DFT results

Ag<sub>2</sub>ZnO<sub>2</sub> (space group P4<sub>3</sub>2<sub>1</sub>2, no. 96) / r²SCAN / electron mass (in the ab plane) 0.52 m_e / electron mass (along c) 0.37 m_e
C<sub>15</sub>H<sub>11</sub>Cl<sub>2</sub>NO<sub>2</sub> (space group P-1, no. 2) / r2SCAN+rVV10 / electron mass (at 26° from a) 2.2 m_e / electron mass (along [1−10]) 4.4 m_e / electron mass (normal to the ab plane) 44 m_e
Na4Tb3YSe8 (space group R-3m) / r2SCAN+rVV10 / electron mass (in the ab plane) 0.45 m_e / electron mass (along c) 0.67 m_e
C<sub>5</sub>H<sub>9</sub>Cl<sub>4</sub>FeN<sub>2</sub> (space group P2<sub>1</sub>, no. 4) / r2SCAN+rVV10 / electron mass (at 2° from the normal to the bc plane) 24 m_e
LiIn<sub>2</sub>S<sub>3</sub>I (space group Cm, no. 8) / r2SCAN+rVV10 / electron mass (along b) 0.24 m_e / electron mass (at 3° from the normal to the ab plane) 0.29 m_e / electron mass (at 3° from a) 0.39 m_e
Al(SO<sub>4</sub>)(OH) (space group C2/c, no. 15) / r²SCAN / electron mass (along b) 0.49 m_e / electron mass (at 14° from c) 0.50 m_e / electron mass (at 14° from the normal to the bc plane) 0.51 m_e
In<sub>2</sub>TiO<sub>5</sub> (space group Pnma, no. 62) / r²SCAN / electron mass (along a) 0.30 m_e / electron mass (along b) 0.32 m_e / electron mass (along c) 0.36 m_e
ReAlSi (space group P4/nmm, no. 129) / r²SCAN / electron mass (in the ab plane) 0.78 m_e / electron mass (along c) 0.33 m_e
Ag<sub>2</sub>S (space group Cmcm, no. 63) / r²SCAN / electron mass (along a) 0.18 m_e / electron mass (along c) 0.50 m_e / electron mass (along b) 0.52 m_e [lab value: Ag2S (P21/c): electron mass 0.45 m_e; Ag2S (β): electron mass 0.23 m_e]
DyNi(SO4)(OH)3 (space group Pnma) / r2SCAN+U / electron mass (along a) 44 m_e
Sr4Rh2TiO9 (space group P321) / r²SCAN / electron mass (in the ab plane) 22 m_e / electron mass (along c) 1.9 m_e
Mn3In2Br8 (space group C2/m) / r2SCAN+U+rVV10 / electron mass (at 9° from the normal to the bc plane) 2.4 m_e / electron mass (at 9° from c) 3.9 m_e / electron mass (along b) 5.8 m_e